At the spline MEAM (force field) level, Si (silicon) (Ia-3, No. 206) shows an average volume per atom of 17.2 Å³/atom. In the lab, Si (Ia-3) shows a volume of 18.26 Å³/atom (diffraction).
According to PBEsol, Hf2ZrTiO8 (P-42m) (-2% uniaxial strain along [110]) has a mean transverse normal strain of 0.900 %.